DFT results

HSE predicts that thorium nitride bromide (space group P4/nmm) has a calculated smallest valence-to-conduction band separation at the same k-point of 3.86 eV. r²SCAN+U gives MoOF2 (space group P2/m) a maximum magnetic moment on an individual atom of 0.97 μB, a magnetization of 0.00 T and an energy gain of the FM state over the most stable alternative spin configuration of -55 meV per magnetic atom. r²SCAN predicts that HgNb2O6 (space group Pbcn) has a ΔEf of -2.34 eV/atom. r²SCAN predicts that SrIr2Ga3 (space group P6/mmm) has a ΔEf of -0.48 eV/atom. r²SCAN+U predicts that CrTiF6 (space group P4/mmm) has a calculated electronic band gap of 0.00 eV. GGA-PBEsol gives vulcanite (copper monotelluride) a V/N of 22.0 Å³ per atom. Measurements on it find a volume of 22.45 Å³/atom (diffraction). r²SCAN gives NdRu2Si2 (space group I4/mmm) (remark: 4f moments left out) a magnetic moment of 0.00 μB per atom. Measurements on NdRu2Si2 (phase not stated) find a saturation moment per atom of 0.56 μB (along c, 4.2 K, magnetization curves). r²SCAN predicts that RbBa2Ta3O10 (space group I4mm) has a V/N of 16.0 Å³ per atom. the learned potential PET-MAD, at its own relaxed structure and not DFT's gives lithium dititanate (space group C2/m) a relaxed volume (MLIP only) of 9.81 Å³ per atom, a ML-potential formation energy at its own relaxed geometry of -3.019 eV/atom and a ML-predicted energy above hull at the ML-relaxed geometry of 23 meV per atom. GGA-PBE gives CoNi3 (space group P6_3/mmc) a ΔEf of 0.02 eV/atom. r²SCAN+U predicts that CaNi2O4 (space group Imma) has a ΔEf of -1.56 eV/atom. r²SCAN predicts that LiSrIr (space group Pnma) has a crystal density of 7.73 g/cc, a decomposition energy (negative if stable) of 261 meV per atom, an E_coh per atom of 3.51 eV/atom and a total DOS at the Fermi energy of 0.08 per eV per atom. r²SCAN gives KIrSn4 (space group I4/mcm) a crystal density of 6.69 g/cc, a decomposition energy (negative if stable) of 50 meV per atom, an E_coh per atom of 3.73 eV/atom and a total DOS at the Fermi energy of 0.13 per eV per atom. r²SCANh predicts that Ca2SiSe4 (space group Pnma) has a calculated smallest valence-to-conduction band separation at the same k-point of 3.50 eV, a crystal density of 3.55 g/cc and a decomposition energy (negative if stable) of -7 meV per atom. GGA-PBE predicts that Ba5(BO3)2Te2 (space group P-6m2) has a magnetic moment of 0.00 μB per atom. the RPA on the volume (on PBEsol's orbitals) predicts that KBe4SbO7 (space group P6_3mc) has a V_RPA of 8.97 Å³ per atom. r²SCAN+rVV10 predicts that AgBiSiTe4 (space group I-4) has a V/N of 30.5 Å³ per atom. GGA-PBE gives Pb2SnF6 (space group C2/m) a magnetic moment of 0.00 μB per atom. r²SCAN predicts that NaV2F6 (space group C2/m) has a V/N of 12.8 Å³ per atom. a study of an altermagnet's splitting in HSE06 (with r²SCAN+U's k-mesh correction) predicts that SrV4O9 (space group P4/n) (remark: from a coarse k-mesh) has a mean altermagnetic spin-splitting energy calculated with the HSE06 hybrid functional of 0.035 eV. r²SCAN predicts that Lu3MnC4 (space group Immm) has a ΔEf of -0.43 eV/atom. r²SCAN predicts that Cs2CdIBr3 (space group P4/nmm) has a ΔEf of -1.59 eV/atom. GGA-PBE gives GaPO4 (space group C2221) a modulus of rigidity of 24 GPa and a Young's modulus E of 51 GPa. r²SCAN+rVV10 predicts that Cs2As3 (space group Fmmm) has a V/N of 38.9 Å³ per atom. GGA-PBEsol gives Mn2CuBe6 (space group P-3m1) (remark: the magnetic order is undecided) a maximum magnetic moment on an individual atom of 1.95 μB, a magnetization of 0.45 T, a spin polarization ratio at the Fermi energy (absolute value) of 13 % and an energy gain of the FM state over the most stable alternative spin configuration of 2 meV per magnetic atom. r²SCAN gives TiMoCu (space group P4/nmm) a ΔEf of -0.16 eV/atom. r²SCANh predicts that BaZn(CO3)2 (space group P2_1/m) has a magnetic moment of 0.00 μB per atom. r²SCAN gives MnHg (space group Pnma) a ΔEf of 0.09 eV/atom. Experiment gives MnHg (Pm-3m) a formation enthalpy of -1 kcal/mol. r²SCAN predicts that CaVSi2O6 (space group C2/c) has a magnetic moment of 0.00 μB per atom. a learned potential, on a structure that the potential relaxed and DFT didn't gives RhPtGa5 (space group Immm) a mean atomic volume of the structure optimised with a machine-learned potential and not with DFT of 17.51 Å³ per atom, a MLIP formation energy (MLIP-relaxed structure, no DFT relaxation) of -0.464 eV/atom and a ML-potential decomposition energy (negative if stable, structure relaxed by the potential and not by DFT) of 94 meV per atom. r²SCAN gives LaGa2Ge2 (space group R-3m) (NSP calculation) a modulus of rigidity of 34 GPa and a Young's modulus E of 87 GPa. r²SCAN predicts that Mg2Mn4As3 (space group P4/nmm) (remark: the magnetic order is undecided) has a magnetic moment of 0.00 μB per atom.